rhombohedral TaNbLi2O6 (space group R-3, rhombohedral), R-3 order with 0% unlike pairs
functional: PBEsol
calculated bandgap energy: 4.0 eV

InGaMgO4 (space group R3m), +0.5% uniaxial strain along [0001]
functional: PBEsol
a-axis lattice constant: 3.340 Å
c-axis length: 25.43 Å
theoretical density: 5.531 g/cm^3
average nearest-neighbour interatomic distance: 1.990 Å
minimum distance from Ga to its nearest neighbors: 1.930 Å
maximum distance from Ga to its first-shell neighbors: 1.962 Å

Ta3GeS4O (space group P-6m2)
functional: PBEsol
mean density of states in a window of roughly ±0.2 eV centred on EF: 0.373 states/eV per atom

Sn3ZrS7Se, 2D sheet
functional: AM05
E_vac − E_CBM: 5.9 eV

cubic GaAl3P4 (space group P-43m, cubic), +1.6% biaxial strain in the (111) plane
functional: PBEsol
harmonic mean of the directional hole effective masses: 0.303 m0

trigonal Ga3PAs2 (space group P3m1, trigonal)
functional: PBEsol
harmonic mean of the directional hole effective masses: 0.115 m0
arithmetic mean of the Voigt and Reuss shear moduli: 46.32 GPa
VRH Young's modulus: 115.0 GPa
elastic tensor component C11: 143.5 GPa
elastic tensor component C12: 43.18 GPa

tetragonal tungsten disilicide (space group P4/mmm, tetragonal), on the lattice of FeSi2
functional: PBEsol
remark: without LO-TO splitting
maximum zone-center phonon frequency (no LO-TO splitting): 731 cm⁻¹
observed: WSi2 (I4/mmm): highest zone-centre phonon = 450 cm⁻¹ (film, Raman scattering)

tetragonal TiBi2HgO6 (space group P4mm, tetragonal), at 4 GPa
functional: PBE+D3(BJ)
a-axis lattice constant: 5.272 Å
c-axis length: 5.213 Å
theoretical density: 8.738 g/cm^3
average nearest-neighbour interatomic distance: 1.997 Å
minimum distance from O to its nearest neighbors: 1.788 Å
maximum distance from O to its first-shell neighbors: 2.049 Å

monoclinic W3Mo2 (space group C2/m, monoclinic)
functional: PBE
mean density of states in a window of roughly ±0.2 eV centred on EF: 0.495 states/eV per atom

Sc2Ga2As3N (space group I4/mmm)
functional: PBEsol
theoretical density: 5.553 g/cm^3
average nearest-neighbour interatomic distance: 2.343 Å
a-axis lattice constant: 5.031 Å
c-axis length: 11.06 Å
mean distance between the Ga site and its first-shell neighbors: 1.974 Å

tetragonal HgCdTe2 (space group P-4m2, tetragonal)
functional: PBE
mean atomic volume: 37 Å³ per atom

monoclinic SrBaSi4 (space group P2/m, monoclinic)
functional: PBEsol
a-axis lattice constant: 5.129 Å
lattice constant b: 4.008 Å
c-axis length: 6.946 Å
theoretical density: 3.922 g/cm^3
average nearest-neighbour interatomic distance: 2.662 Å
β angle of the conventional unit cell: 90.21 °

orthorhombic FeW (space group Cmmm, orthorhombic)
functional: PBE+rVV10L
mean density of states in a window of roughly ±0.4 eV centred on EF: 0.802 states/eV per atom
largest atomic spin magnetic moment: 1.938 Bohr magnetons

monoclinic NiPtCo2Si4 (space group Pm, monoclinic)
functional: PET-OMat-S (machine-learned potential)
remark: without LO-TO splitting
maximum zone-center phonon frequency (no LO-TO splitting): 432 cm⁻¹

Sn3BaO4, 2D sheet
functional: PBEsol
E_f: -1.6 eV atom⁻¹

monoclinic VTa3N4O4 (space group Cm, monoclinic), -3% uniaxial strain along [010]
functional: r²SCAN
a-axis lattice constant: 13.00 Å
lattice constant b: 3.740 Å
c-axis length: 6.639 Å
theoretical density: 7.695 g/cm^3
average nearest-neighbour interatomic distance: 1.882 Å
minimum distance from Ta to its nearest neighbors: 1.867 Å

Au4In7Sb (space group Amm2)
functional: PET-OMAD-S (machine-learned potential)
softest optical mode frequency at q = 0 (negative if unstable): 24.82 cm⁻¹

cubic CdCu (space group Fd-3m, cubic)
functional: PBE
calculated bandgap energy: 0.0 eV

orthorhombic Pt2GeSi (space group Pmc21, orthorhombic), +1.5% biaxial strain in the (001) plane
functional: MACE-MPA-0 (machine-learned potential)
ΔE vs. the undeformed cell: 4.703 meV atom⁻¹
average in-plane normal stress (+ tensile, − compressive): 3.077 GPa

Al4Se3S (space group P3m1)
functional: r²SCAN
harmonic mean of the directional hole effective masses: 0.497 m0

LiRuIn2 (space group Fm-3m), +1.5% biaxial strain in the (110) plane
functional: PBEsol
mean atomic volume: 17 Å³ per atom
observed: unstrained LiRuIn2 (Fm-3m): volume = 16.69 Å³/atom (diffraction)

monoclinic B2NAs (space group C2/m, monoclinic)
functional: r2SCAN+rVV10
remark: doubtful: the cells may differ in a second way, such as a distortion that only some of them made, so their differences needn't come from the stated change
mean density of states in a window of roughly ±0.2 eV centred on EF: 0.127 states/eV per atom

hexagonal SnWS4 (space group P-6m2, hexagonal), +1.2% biaxial strain in the (0001) plane
functional: PBE+D3(BJ)
ΔE vs. the undeformed cell: 4.108 meV atom⁻¹
average in-plane normal stress (+ tensile, − compressive): 2.845 GPa

trigonal Y3Si2I (space group P-3m1, trigonal)
functional: PBEsol
mean density of states in a window of roughly ±0.2 eV centred on EF: 0.327 states/eV per atom

tetragonal SnRh2Ir (space group I4/mmm, tetragonal)
functional: r²SCAN
calculated bandgap energy: 0.0 eV

monoclinic sodium hydroxide, +1.5% biaxial strain in the (010) plane
functional: PBEsol
maximum distance from H to its first-shell neighbors: 0.978 Å
strain along the (010) plane normal: -0.496 %

tetragonal Al4YN5 (space group I4/m, tetragonal)
functional: PET-OMAD-S (machine-learned potential)
mean atomic volume: 10 Å³ per atom

CrAlB3 (space group Cm)
functional: PBE
remark: doubtful
mean density of states in a window of roughly ±0.2 eV centred on EF: 0.164 states/eV per atom

zinc-blende SiGe (space group F-43m)
functional: LDA
remark: without LO-TO splitting
maximum zone-center phonon frequency (no LO-TO splitting): 415 cm⁻¹
observed: Si0.5Ge0.5 (diamond-type random alloy, Fd-3m): highest zone-centre phonon = 490 cm⁻¹ (film, 300 K, Raman scattering)

monoclinic Nb2TaHfN4 (space group P2/m, monoclinic)
functional: PBE
mean atomic volume: 11 Å³ per atom

orthorhombic Sn2Si (space group Imm2, orthorhombic), at 4 GPa
functional: PBEsol
calculated bandgap energy: 0.2 eV

orthorhombic AlGaNAs (space group Pmm2, orthorhombic), -3% uniaxial strain along [001]
functional: PBEsol
a-axis lattice constant: 3.553 Å
lattice constant b: 3.651 Å
c-axis length: 4.898 Å
theoretical density: 4.852 g/cm^3
average nearest-neighbour interatomic distance: 2.090 Å
minimum distance from As to its nearest neighbors: 2.352 Å